First-principles data

crystal, space group, system, observed, theory, remark, result
Cs₂AuCuO₂, C2/m, "substitutional Zn impurity at the Cu site, 1 out of 6", -, r²SCAN, "doubtful: the moment doesn't fit the electron count, so bands are partly filled on this k-mesh", net spin moment of the cell 0.500 μB; largest spin moment on one atom 0.053 μB
TiNiGeV, Pmn2₁, "(100) facet, film 6.3 angstroms in thickness", -, optB86b-vdW, -, net moment 0.3 μB/atom
YRu₂P₂, I4/mmm, "(100) facet, film 4.0 angstroms in thickness", -, AM05, -, work function 4.0 eV
cubic boron monoarsenide, -, "(110) facet, film 15.3 angstroms in thickness", -, GGA-PBE, -, ionization energy 5.1 eV
ordered InSe₀.₅S₀.₅, Cm, "free-standing 2D crystal, number of layers: 2", -, vdW-DF-cx, -, mean electron mass 0.18 m_e
ordered SnSe₀.₅S₁.₅, -, "neutral S-on-Sn antisite (next to 4 S and 2 Se) in a sheet, supercell size: 36 atoms", -, HSE06@PBE, -, calculated widest gap near the Fermi level 1.892 eV; calculated gap between filled and empty levels 1.892 eV
TaNb₂Ru₉, P-3m1, -, -, GGA-PBEsol, -, lattice constant a 5.446 Å; lattice constant c 6.674 Å; density 12.37 g/cm³; mean distance to the nearest neighbour 2.722 Å; shortest distance between two atoms 2.722 Å
monoclinic cobalt monogermanide, -, "(100) facet, film 11.4 angstroms in thickness", -, GGA-PBEsol, -, surface energy 2.0 J/m2
Al2PAs, P-4m2, "(100) surface, 9.9 Å film", -, HSE, -, calculated smallest direct gap 1.807 eV
Au₃Cd, Pm-3m, "neutral O interstitial, 32-atom cell, Cd-rich growth conditions", -, rev-vdW-DF2, doubtful: it includes the strain energy of another functional's geometry, defect formation energy 0.0 eV
PbSiGe₂, R3m, "(11-20) facet, film 4.2 angstroms in thickness", -, GGA-PBE, -, surface energy 0.5 J/m2
diniobium pentoxide, Pmmn, "(010) facet, film 19.5 angstroms in thickness", -, r²SCAN, -, mean distance to the nearest neighbour 1.859 Å; distance between the film's outermost nuclei 17.49 Å; shortest distance between two atoms 1.780 Å
hexagonal perovskite rubidium nickel trichloride, -, -, volume 24.74 Å³/atom (diffraction), r²SCAN+rVV10, -, volume 24 Å³/atom
chalcopyrite ZnSiP2, I-42d, "(110) surface, 3.8 Å film", "bulk ZnSiP2 (chalcopyrite, I-42d): band gap 2.07 eV", HSE06@PBE, -, calculated band gap 2.3 eV
Zr4C3N, Pm-3m, "F substituting for C, 1 in 12", -, GGA-PBE, doubtful, substitution energy -2.9 eV
ordered Sc₀.₇₅Al₀.₂₅N, C2/m, "(010) facet, film 7.7 angstroms in thickness", -, HSE03, -, calculated band gap 1.5 eV
beta-copper monochloride, -, "(11-20) facet, film 7.7 angstroms in thickness", -, PW91, -, electron affinity 3.6 eV
Fe₃Pd, Cmmm, "(010) facet, film 8.4 angstroms in thickness", -, GGA-PBE, -, mean distance to the nearest neighbour 2.497 Å; distance between the film's outermost nuclei 6.932 Å; shortest distance between two atoms 2.441 Å
Al2PSb, R3m, "(11-20) surface, 10.3 Å film", -, HSE, -, calculated band gap 0.9 eV
Nb₂W₂Mo, I4/mmm, "neutral W-on-Mo antisite, 25-site supercell, all Δμ = 0 relative to the elemental phases", -, LDA, -, defect formation energy 0.2 eV
MoSeTe, P-3m1, -, -, LDA, -, mean electron mass 0.58 m_e
TiZrN2, P4/mmm, "(110) surface, 11.0 Å film", -, r²SCAN+SOC, doubtful: it includes the strain energy of another functional's geometry, surface energy 1.5 J/m2
HgZn4Te5, I-4, "Ga substituting for Hg, 1 in 4", -, LDA, doubtful: it includes the strain energy of another functional's geometry, substitution energy 0.3 eV
HfSnC₂, Cm, -, -, GGA-PBEsol, doubtful: it includes the strain energy of another functional's geometry, energy of mixing from SnC and HfC in the P63mc structure 250.7 meV/atom
ordered In₀.₄Ga₀.₂Al₀.₄P, R3m, "(11-20) facet, film 6.0 angstroms in thickness", -, LDA, -, ionization energy 5.7 eV
ordered Hf₀.₅Ti₀.₅O₂, C2/m, "(100) facet, film 10.0 angstroms in thickness", -, PBE+U, doubtful: it includes the strain energy of another functional's geometry, surface energy 1.2 J/m2
WPt2, Immm, "Ta substituting for W, 1 in 9", -, GGA-PBE, -, density of states within about 0.4 eV of the Fermi level 0.504 states/eV per atom
Cu, Fm-3m, -, -, GGA-PBE, -, density of states within about 0.2 eV of the Fermi level 0.305 states/eV per atom; mean Fermi velocity 10.89 10⁵ m/s
NiCu, P4/nmm, "(001) surface, 7.0 Å film", -, WC, doubtful: it includes the strain energy of another functional's geometry, surface energy 1.8 J/m2
TiSn₂S₃Se₃, P3m1, "neutral Se-on-S antisite (site 2 of 3), 36-site supercell, all Δμ = 0 relative to the elemental phases", -, LDA, doubtful: it includes the strain energy of another functional's geometry, defect formation energy 0.3 eV
BeSnP2, I-42d, "(110) surface, 3.8 Å film", -, HSE06@PBE, -, ionization energy 5.8 eV
Mn₃Co₂IrGe₆, Cmmm, -, -, MACE-MPA-0 (machine-learned potential), doubtful: the cell and its end members may not have kept one structure, energy of mixing from MnCoGe2 and MnIrGe2 in the P6/mmm structure -24.17 meV/atom